Simulation summary

We ran optB88-vdW on SrCaTi2O6 (I-42m, tetragonal) (-3% (001) biaxial strain) and found that its volume is 11.3 Å³ per atom.
When lead zirconium oxide (PbZrO3) (Amm2, orthorhombic) (-0.8% (010) biaxial strain) is calculated with LDA, the volume is 13.9 Å³ per atom. In experiments on unstrained PbZrO3 (Amm2), the volume is 14.36 Å³/atom (diffraction).